Computed values

At the SevenNet-0 (machine-learned potential) level, Rb substituting for K in perovskite KMgH3 (1 in 8) shows a substitutional energy of 0.19 eV. According to r2SCAN, a neutral Al-site vacancy (VAl) (site 3 of 4) in AlIr (space group #156) ((0001)-oriented, in-plane biaxial strain of -3%, supercell size 32 atoms) has a density of states N(E) averaged over approximately EF ± 0.4 eV of 0.499 states/eV per atom. At the HSEsol level, a Ga substitutional on Ti (GaTi) in TiO2-II (25% Ga-doped) shows a calculated largest spacing between adjacent energy levels near the Fermi level of 2.121 eV, a calculated E_LUMO − E_HOMO of 1.396 eV, a net spin magnetisation per cell of 1 μ_B and a maximum spin magnetic moment on a single atom of 0.423 μ_B. Measurements on TiO2 (Pbcn) find a band gap of 3.18 eV (powder, nanostructure, valence-loss EELS and UV-VIS diffuse reflectance). At the HSE06 level, an atomically thin sheet of WSeTe shows an ionization potential of 5.22 eV. According to RPBE, neutral Ti on the Zn site (TiZn) in L12 Zn3Ti (space group #221) (32-atom supercell) (remark: doubtful: the average over energy may be far from the value at the Fermi level itself, and can even change the other way) has a density of states N(E) averaged over approximately EF ± 0.4 eV of 0.707 states/eV per atom. At the r2SCAN+SOC level, a Pb substitutional on Sn (PbSn) in Bi3Sn3Th2 (space group #166) (1 out of 12) (remark: doubtful: it includes the strain energy of another functional's geometry) shows a substitutional energy of 0.01 eV. According to PBEsol, a (001) film of LiTiO2 (about 8 Å thick, with In for the outermost Ti) has a density of states N(E) averaged over approximately EF ± 0.2 eV of 0.226 states/eV per atom. According to PET-MAD-S 1.6 (machine-learned potential), Mg4SiGe3N8 (space group #1) has a VRH shear modulus G of 97.43 GPa, a Hill Young's modulus EH of 243.4 GPa, a maximum zone-centre vibrational frequency of the computational cell of 851.9 cm-1, an E_mix (ref. MgGeN2 and MgSiN2, both Pna21) of 2.372 meV per atom, a VRH Poisson's ratio of 0.249 and an isotropic aggregate VP of 8.411 km/s. At the PBEsol level, the (010) surface plane of NiCoSi2 (space group #26) (5.7 Å slab) shows a mean NN distance of 2.208 Å, an extent of the slab's atomic coordinates along the surface normal of 4.754 Å and a shortest interatomic distance of 2.177 Å. At the HSE06 level, the (11-20) surface plane of InYTeSe (space group #160) (6.3 Å slab) shows a calculated Eg (direct) of 1.859 eV. According to PBEsol, the (100) surface plane of Ga2Pd2Ce (space group #129) (4.2 Å slab) has a net magnetic moment μ of 0.26 μB/atom. According to r2SCAN, the (010) surface plane of VTi2Zr2N5 (space group #44) (4.4 Å slab) has a density of states N(E) averaged over approximately EF ± 0.2 eV of 0.509 states/eV per atom, a near-EF spin polarization of 4.91 % and a maximum spin magnetic moment on a single atom of 1.033 μ_B. At the PBEsol level, the (11-20) surface plane of ordered CdS0.2Te0.8 (space group #160) (6.8 Å slab) shows an ionization potential of 5.36 eV. At the PBEsol level, Al5P3Sb2 (space group Cm) (remark: doubtful) shows a me* of 0.34 m0. According to PBE, Ru2Ti (space group #141) has a density of states N(E) averaged over approximately EF ± 0.4 eV of 1.076 states/eV per atom. At the r2SCAN level, Ni6PtMn (space group #123) shows a volume per atom of 11.6 Å³/atom.